Computed values

At the SevenNet-l3i5 (machine-learned potential) level, Pb5Sn2Se2Te5 in R3m shows a shear modulus (VRH average) of 21.08 GPa, a modulus of elasticity (Hill average) of 53.80 GPa, a single-crystal elastic constant C11 of 67.11 GPa, a single-crystal elastic constant C12 of 21.98 GPa, a single-crystal elastic constant C13 of 31.49 GPa and a single-crystal elastic constant C33 of 55.86 GPa.

At the SevenNet-0 (machine-learned potential) level, Hf6RhGa2 in P-62m shows a shear modulus (VRH average) of 11.13 GPa, a modulus of elasticity (Hill average) of 32.32 GPa, a single-crystal elastic constant C11 of 126.5 GPa, a single-crystal elastic constant C12 of 108.5 GPa, a single-crystal elastic constant C13 of 106.4 GPa and a single-crystal elastic constant C33 of 114.0 GPa.

According to MACE-MPA-0 (machine-learned potential), Ge5Si4C in Imm2 has a shear modulus (VRH average) of 39.38 GPa, a modulus of elasticity (Hill average) of 102.2 GPa, a Poisson's ratio (Voigt–Reuss–Hill average) of 0.297, a Vickers hardness (empirical model) of 5.946 GPa, an aggregate compressional wave velocity V_P of 5.736 km s⁻¹ and a transverse elastic wave velocity in the polycrystal of 3.080 km s⁻¹.

According to Stillinger-Weber (force field), Cd4HgS4Te in Cm has a shear modulus (VRH average) of 32.45 GPa, a modulus of elasticity (Hill average) of 81.98 GPa, a Poisson's ratio (Voigt–Reuss–Hill average) of 0.263, an aggregate compressional wave velocity V_P of 4.213 km s⁻¹, a transverse elastic wave velocity in the polycrystal of 2.389 km s⁻¹ and an elastic Debye temperature θ_D of 265.4 K.

At the PET-OMat-S (machine-learned potential) level, Co5Pd3 in Pmm2 shows a shear modulus (VRH average) of 69.85 GPa, a modulus of elasticity (Hill average) of 181.9 GPa, a Poisson's ratio (Voigt–Reuss–Hill average) of 0.302, an aggregate compressional wave velocity V_P of 4.959 km s⁻¹, a transverse elastic wave velocity in the polycrystal of 2.639 km s⁻¹ and an elastic Debye temperature θ_D of 376.2 K.

At the PET-OMat-S (machine-learned potential) level, AuSn2Bi in P4/mmm shows a shear modulus (VRH average) of 11.27 GPa, a modulus of elasticity (Hill average) of 31.66 GPa, an energy relative to the P21/m phase of 16.47 meV per atom, a Poisson's ratio (Voigt–Reuss–Hill average) of 0.405, an aggregate compressional wave velocity V_P of 2.619 km s⁻¹ and a transverse elastic wave velocity in the polycrystal of 1.048 km s⁻¹.

According to PBEsol, InGa2Al3As6 in R3 has a shear modulus (VRH average) of 36.81 GPa, a modulus of elasticity (Hill average) of 93.59 GPa, a single-crystal elastic constant C11 of 122.7 GPa, a single-crystal elastic constant C12 of 47.37 GPa and a single-crystal elastic constant C13 of 33.06 GPa.

At the PBEsol level, Y3AlO6 in R3 shows a shear modulus (VRH average) of 70.69 GPa, a modulus of elasticity (Hill average) of 183.8 GPa, a single-crystal elastic constant C11 of 295.9 GPa, a single-crystal elastic constant C12 of 148.0 GPa and a single-crystal elastic constant C13 of 95.64 GPa.

According to PET-OMat-S (machine-learned potential), PbMgSe2 in P4/mmm (P-1 atomic arrangement with 67% mixed pairs) has a shear modulus (VRH average) of 29.65 GPa, a modulus of elasticity (Hill average) of 75.14 GPa, a maximum phonon frequency at Γ (simulation cell) of 206.0 cm^-1, an E − E(C2/m ordering) of 70.15 meV per atom, a Poisson's ratio (Voigt–Reuss–Hill average) of 0.267 and an aggregate compressional wave velocity V_P of 3.885 km s⁻¹.

According to PET-OMat-S (machine-learned potential), Zr3Ni4Ge4 in Immm has a shear modulus (VRH average) of 77.70 GPa, a modulus of elasticity (Hill average) of 198.7 GPa, a Poisson's ratio (Voigt–Reuss–Hill average) of 0.279, an aggregate compressional wave velocity V_P of 5.657 km s⁻¹, a transverse elastic wave velocity in the polycrystal of 3.133 km s⁻¹ and an elastic Debye temperature θ_D of 419.1 K.

At the PET-OMat-S (machine-learned potential) level, Sn4S3Te in C2/m shows a shear modulus (VRH average) of 20.28 GPa, a modulus of elasticity (Hill average) of 53.63 GPa, a Poisson's ratio (Voigt–Reuss–Hill average) of 0.322, an aggregate compressional wave velocity V_P of 3.780 km s⁻¹, a transverse elastic wave velocity in the polycrystal of 1.936 km s⁻¹ and an elastic Debye temperature θ_D of 215.8 K.

At the PET-OMat-S (machine-learned potential) level, Fe4IrMnSi2 in P-4m2 shows a shear modulus (VRH average) of 78.61 GPa, a modulus of elasticity (Hill average) of 207.9 GPa, a single-crystal elastic constant C11 of 315.9 GPa, a single-crystal elastic constant C12 of 95.40 GPa, a single-crystal elastic constant C13 of 168.5 GPa and a single-crystal elastic constant C33 of 258.2 GPa.

According to SevenNet-l3i5 (machine-learned potential), Cs4RbAuO2Se in P4/mmm has a shear modulus (VRH average) of 6.59 GPa, a modulus of elasticity (Hill average) of 17.82 GPa, a single-crystal elastic constant C11 of 33.47 GPa, a single-crystal elastic constant C12 of 8.49 GPa, a single-crystal elastic constant C13 of 12.55 GPa and a single-crystal elastic constant C33 of 51.50 GPa.

At the rev-vdW-DF2 level, AlSBr in P21/m shows a shear modulus (VRH average) of 7.96 GPa, a modulus of elasticity (Hill average) of 20.30 GPa and a Poisson's ratio (Voigt–Reuss–Hill average) of 0.274.

At the MACE-MPA-0+D3(BJ) (machine-learned potential) level, LiLa2AuO2S2 in P-4m2 shows a shear modulus (VRH average) of 39.44 GPa, a modulus of elasticity (Hill average) of 102.2 GPa, a single-crystal elastic constant C11 of 164.5 GPa, a single-crystal elastic constant C12 of 56.05 GPa, a single-crystal elastic constant C13 of 54.28 GPa and a single-crystal elastic constant C33 of 109.1 GPa.

At the PET-OMat-S (machine-learned potential) level, PdAuSi4 in P4/mmm (remark: doubtful: the cell is unstable against strain in DFT) shows a shear modulus (VRH average) of 9.15 GPa, a modulus of elasticity (Hill average) of 26.81 GPa, a single-crystal elastic constant C11 of 145.8 GPa, a single-crystal elastic constant C12 of 111.3 GPa, a single-crystal elastic constant C13 of 116.4 GPa and a single-crystal elastic constant C33 of 141.4 GPa.

At the PBEsol level, LiAgAl2Se4 in I-42m shows a shear modulus (VRH average) of 17.72 GPa, a modulus of elasticity (Hill average) of 47.59 GPa, a single-crystal elastic constant C11 of 65.92 GPa, a single-crystal elastic constant C12 of 48.95 GPa and a single-crystal elastic constant C13 of 39.41 GPa.

At the PBEsol level, Mn2O3 in Ia-3 shows a shear modulus (VRH average) of 67.72 GPa, a modulus of elasticity (Hill average) of 181.5 GPa, a single-crystal elastic constant C11 of 280.5 GPa, a single-crystal elastic constant C12 of 144.1 GPa, a single-crystal elastic constant C44 of 67.38 GPa and a max. atomic spin moment m_s of 3.448 μB. Experimentally, Mn2O3 (Pbca) has an ordered moment of 3.1 μB (for Mn, 2 K, neutron powder diffraction).

According to PET-OMat-S (machine-learned potential), Hf2Ta3Si4 in P21/c has a shear modulus (VRH average) of 106.1 GPa, a modulus of elasticity (Hill average) of 265.7 GPa, a Poisson's ratio (Voigt–Reuss–Hill average) of 0.252, an aggregate compressional wave velocity V_P of 5.318 km s⁻¹, a transverse elastic wave velocity in the polycrystal of 3.061 km s⁻¹ and an elastic Debye temperature θ_D of 397.6 K.

At the GFN1-xTB (tight binding) level, In6P4SbAs in C222 shows a shear modulus (VRH average) of 15.20 GPa, a modulus of elasticity (Hill average) of 42.13 GPa, a Poisson's ratio (Voigt–Reuss–Hill average) of 0.386, a Vickers hardness (empirical model) of 2.296 GPa, an aggregate compressional wave velocity V_P of 4.040 km s⁻¹ and a transverse elastic wave velocity in the polycrystal of 1.743 km s⁻¹.

At the MACE-MPA-0 (machine-learned potential) level, In2BiSbO8 in Immm shows a shear modulus (VRH average) of 63.72 GPa, a modulus of elasticity (Hill average) of 166.4 GPa, a Poisson's ratio (Voigt–Reuss–Hill average) of 0.306, an aggregate compressional wave velocity V_P of 5.653 km s⁻¹, a transverse elastic wave velocity in the polycrystal of 2.991 km s⁻¹ and an elastic Debye temperature θ_D of 419.3 K.

At the PET-OMat-S (machine-learned potential) level, Ni5In2Pb in I4/mmm shows a shear modulus (VRH average) of 31.15 GPa, a modulus of elasticity (Hill average) of 86.31 GPa, a single-crystal elastic constant C11 of 134.0 GPa, a single-crystal elastic constant C12 of 122.9 GPa, a single-crystal elastic constant C13 of 116.5 GPa and a single-crystal elastic constant C33 of 152.2 GPa.

According to PET-OMat-S+D3(BJ) (machine-learned potential), Na2SiN2 in C2/m has a shear modulus (VRH average) of 23.70 GPa, a modulus of elasticity (Hill average) of 60.18 GPa, a Poisson's ratio (Voigt–Reuss–Hill average) of 0.270, an aggregate compressional wave velocity V_P of 5.789 km s⁻¹, a transverse elastic wave velocity in the polycrystal of 3.252 km s⁻¹ and an elastic Debye temperature θ_D of 435.6 K.

At the PET-OMat-S (machine-learned potential) level, Ru4Co2PdNi in Amm2 shows a shear modulus (VRH average) of 104.0 GPa, a modulus of elasticity (Hill average) of 270.9 GPa, a Poisson's ratio (Voigt–Reuss–Hill average) of 0.302, an aggregate compressional wave velocity V_P of 5.760 km s⁻¹, a transverse elastic wave velocity in the polycrystal of 3.066 km s⁻¹ and an elastic Debye temperature θ_D of 434.9 K.

At the r2SCAN level, Hf4FeIr3 in I4/mmm (remark: doubtful) shows a shear modulus (VRH average) of 59.18 GPa, a modulus of elasticity (Hill average) of 161.6 GPa, a single-crystal elastic constant C11 of 292.8 GPa, a single-crystal elastic constant C12 of 147.1 GPa, a single-crystal elastic constant C13 of 163.8 GPa and a single-crystal elastic constant C33 of 263.7 GPa.

At the MACE-MPA-0 (machine-learned potential) level, Ni3AuSn3 in Cm shows a shear modulus (VRH average) of 33.59 GPa, a modulus of elasticity (Hill average) of 90.41 GPa, a Poisson's ratio (Voigt–Reuss–Hill average) of 0.346, an aggregate compressional wave velocity V_P of 3.809 km s⁻¹, a transverse elastic wave velocity in the polycrystal of 1.849 km s⁻¹ and an elastic Debye temperature θ_D of 237.8 K.

At the SevenNet-l3i5 (machine-learned potential) level, MnCu3 in Pm-3m (remark: not the ground state) shows a shear modulus (VRH average) of 39.98 GPa, a modulus of elasticity (Hill average) of 108.8 GPa, a single-crystal elastic constant C11 of 157.4 GPa, a single-crystal elastic constant C12 of 116.3 GPa, a single-crystal elastic constant C44 of 62.29 GPa and a Poisson's ratio (Voigt–Reuss–Hill average) of 0.360.

At the PET-MAD-S 1.6 (machine-learned potential) level, Ti3Ir2PdGaAl2 in Amm2 shows a shear modulus (VRH average) of 83.51 GPa, a modulus of elasticity (Hill average) of 213.9 GPa, a Poisson's ratio (Voigt–Reuss–Hill average) of 0.281, an aggregate compressional wave velocity V_P of 5.474 km s⁻¹, a transverse elastic wave velocity in the polycrystal of 3.024 km s⁻¹ and an elastic Debye temperature θ_D of 403.9 K.

At the MACE-MPA-0 (machine-learned potential) level, V8CrRe in C2/m shows a shear modulus (VRH average) of 64.83 GPa, a modulus of elasticity (Hill average) of 177.4 GPa, a Poisson's ratio (Voigt–Reuss–Hill average) of 0.368, an aggregate compressional wave velocity V_P of 6.224 km s⁻¹, a transverse elastic wave velocity in the polycrystal of 2.843 km s⁻¹ and an elastic Debye temperature θ_D of 401.9 K.

At the SevenNet-0 (machine-learned potential) level, GaSnO3 in P-31m shows a shear modulus (VRH average) of 22.69 GPa, a modulus of elasticity (Hill average) of 62.55 GPa, a single-crystal elastic constant C11 of 175.8 GPa, a single-crystal elastic constant C12 of 78.53 GPa, a single-crystal elastic constant C13 of 42.42 GPa and a single-crystal elastic constant C33 of 119.2 GPa.

According to PET-OMat-S (machine-learned potential), WPd3 in Pm-3m has a shear modulus (VRH average) of 85.68 GPa, a modulus of elasticity (Hill average) of 230.0 GPa, a single-crystal elastic constant C11 of 325.1 GPa, a single-crystal elastic constant C12 of 202.0 GPa, a single-crystal elastic constant C44 of 106.9 GPa and a maximum phonon frequency at Γ (simulation cell) of 201.6 cm^-1.

According to MACE-MPA-0 (machine-learned potential), La4Ir3Ge in Pmm2 has a shear modulus (VRH average) of 20.87 GPa, a modulus of elasticity (Hill average) of 57.36 GPa, a Poisson's ratio (Voigt–Reuss–Hill average) of 0.374, an aggregate compressional wave velocity V_P of 3.211 km s⁻¹, a transverse elastic wave velocity in the polycrystal of 1.440 km s⁻¹ and an elastic Debye temperature θ_D of 165.7 K.